DFT results

Al5PAs2Sb2 in Imm2 was studied in vdW-DF2, where its hole effective mass (harmonic mean over directions) equals 0.233 m₀. BaSrCuZn in R3m was studied in HSE06, where its formation energy equals -0.13 eV per atom. Co2CaSiP in I4mm was studied in r2SCAN, where its phonon-induced electrical resistivity parallel to the basal plane at 300 K equals 20.20 micro-ohm cm, its 300 K lattice-scattering resistivity along c equals 15.52 micro-ohm cm, its electron-phonon coupling parameter equals 0.213 and its average distance an electron travels between collisions at 300 K equals 8.608 nm. full-Heusler SnPd2Hf was studied in MACE-MPA-0 (machine-learned potential), where its mean atomic volume equals 18.0 A^3/atom. Zn3Ti in P6_3/mmc was studied in PBEsol, where its phonon-induced electrical resistivity parallel to the basal plane at 300 K equals 31.76 micro-ohm cm, its 300 K lattice-scattering resistivity along c equals 33.59 micro-ohm cm, its electron-phonon coupling parameter equals 0.415 and its average distance an electron travels between collisions at 300 K equals 5.932 nm. Within r²SCAN+D3(BJ)-ATM, LuScV2O8 in I-4m2 is found to have a formation energy of -3.21 eV per atom. BaB2ZrS3O3 in P1 was studied in r2SCAN, where its lowest zone-center optical phonon frequency (negative if imaginary) equals 83.20 1/cm, its ε_∞ (isotropic average) equals 4.546 and its orientationally averaged refractive index in the long-wavelength limit equals 2.132. Within HSE06, ordered Zn0.75Hg0.25S in P-43m is found to have a mean atomic volume of 21.3 A^3/atom. PbBeSb2 in I-42d was studied in PBEsol, where its mean atomic volume equals 28.6 A^3/atom. RhAlMo2 in Cmmm (lattice parameters set to Mo2IrRh values) was studied in r2SCAN, where its average nearest-neighbour interatomic distance equals 2.739 Å and its avg. NN distance at the Al site (12 neighbors) equals 2.745 Å. As3PS6 in Pm was studied in r²SCAN+D3(BJ), where its hole effective mass (harmonic mean over directions) equals 0.564 m₀. FeCaOS in P2_1 was studied in PBEsol+SOC, where its maximum site-projected spin moment equals 3.173 μ_B and its magnitude of the largest atomic orbital magnetic moment equals 0.108 μ_B. Within r²SCANh, ordered GaP0.5As0.5 in P3m1 is found to have a calculated energy gap of 1.79 eV. In experiments on GaP0.5As0.5 (alloy, F-43m), the band gap is 2.0 eV (300 K). Within r²SCAN+D3(BJ), SnCu2Br6 in R-3 (under 4 GPa) is found to have a calculated lowest direct band-gap energy E_dir of 0.676 eV. Ga3InAs2Sb2 in Amm2 (under 4 GPa) was studied in B3LYP+SOC (remark: doubtful: the run may have ended in a false, metastable or unconverged electronic or spin state), where its calculated lowest direct band-gap energy E_dir equals 0.532 eV. Within revTPSS, ordered Sr0.5Ca0.5O in P4/mmm (3/3 superlattice) is found to have a formation energy of -2.86 eV per atom. ordered Sn1.5Si1.5Pb in Amm2 was studied in HISS, where its calculated energy gap equals 0.00 eV. Within N12, In2RaH6 in R3m is found to have a hole effective mass (harmonic mean over directions) of 1.191 m₀. L12 Co3Nb was studied in N12, where its formation energy equals -0.22 eV per atom. In the lab, Co3Nb (phase not stated) shows a formation enthalpy of -14.1 kcal/mol (298 K). PdCo2Mn in P4mm (under 9 GPa) was studied in r²SCAN+rVV10, where its density of electronic states g(E) within roughly 0.2 eV on either side of the Fermi level equals 0.540 states/eV per atom, its average Fermi velocity equals 3.749 10⁵ m/s, its spin polarization near the Fermi level equals -49.40 % and its maximum site-projected spin moment equals 3.690 μ_B. KCuAgBiCl6 in R3 was studied in r2SCAN, where its formation energy equals -1.16 eV per atom. ZrGe in Cmcm (lattice parameters set to ZrSi values) was studied in LDA, where its lowest zone-center optical phonon frequency (negative if imaginary) equals 112.3 1/cm. ordered Cs0.5K1.5S in P-4m2 was studied in HSE06, where its calculated energy gap equals 2.90 eV. Al2BaH2 in P-3m1 was studied in PET-OMAD-S (machine-learned potential), where its polycrystalline shear modulus in the Voigt-Reuss-Hill approximation equals 32.85 GPa, its Young's modulus E in the Hill approximation equals 77.06 GPa, its elastic constant C11 equals 105.1 GPa, its elastic constant C12 equals 24.66 GPa, its elastic constant C13 equals 22.12 GPa and its elastic constant C33 equals 41.13 GPa.